{"formula": "Ti3Cr2Ge3", "sg": "P63/mcm", "xc": "r2SCAN meta-GGA", "formation energy per atom [eV atom⁻¹]": -0.47}
{"formula": "monoclinic V2O3(11-1) surface", "xc": "r2SCAN+U", "ΔE_H* (anion site) [eV]": -0.04}
{"formula": "Ti18BC15", "sg": "C2/m", "xc": "r2SCAN meta-GGA", "density [g cm⁻³]": 4.73, "atomisation energy per atom [eV atom⁻¹]": 6.97, "density of states at the Fermi level [per eV per atom]": 0.169}
{"formula": "W2OsB2", "sg": "Pnnm", "xc": "r2SCAN meta-GGA", "density [g cm⁻³]": 17.26, "ΔE vs. competing phases [meV per atom]": 35, "atomisation energy per atom [eV atom⁻¹]": 7.54, "density of states at the Fermi level [per eV per atom]": 0.48}
{"formula": "CdZn3S4", "sg": "P-43m", "case": "Ga at an interstitial site", "xc": "the study of a defect in DD-RSH-CAM (with r2SCAN's lattice and size correction)", "DD-RSH-CAM donor ionization energy [eV]": 0.61, "defect acceptor level above the VBM (DD-RSH-CAM) [eV]": 3.30, "DD-RSH-CAM depth of the defect's deepest level from the nearer band edge [eV]": 1.71}
{"formula": "SrHgCd2", "sg": "Cmcm", "case": "pH: 7", "xc": "a Pourbaix diagram (r2SCAN, with tabulated energies of ions and oxides)", "Gibbs free energy relative to the stable Pourbaix phases at 0 V and pH 7 [eV atom⁻¹]": 1.12, "fraction of non-O, non-H atoms dissolved or released as gas at pH 7 and 0 V [%]": 75, "Pilling–Bedworth ratio for the O-containing solids formed at pH 7 and 0 V": 0.0}
{"formula": "CeMg2Ni9", "sg": "R-3m", "xc": "r2SCAN meta-GGA", "mean atomic volume [Å3/atom]": 13.1}
{"formula": "NaTl3Se4", "sg": "P4/mcc", "xc": "HSE06 hybrid DFT", "theoretical energy gap [eV]": 1.48}
{"formula": "W3B2", "sg": "Cmmm", "xc": "r2SCAN meta-GGA", "B_0 [GPa]": 350}
{"formula": "Sr4Hf3O10", "sg": "I4/mmm", "xc": "r2SCAN meta-GGA", "theoretical E_g^dir [eV]": 4.46}
{"formula": "ZrAuGa2", "sg": "P4/mmm", "xc": "r2SCAN meta-GGA", "mean atomic volume [Å3/atom]": 17.5}
{"formula": "SnTeS", "sg": "P21/c", "xc": "r2SCAN+rVV10", "B_0 [GPa]": 14}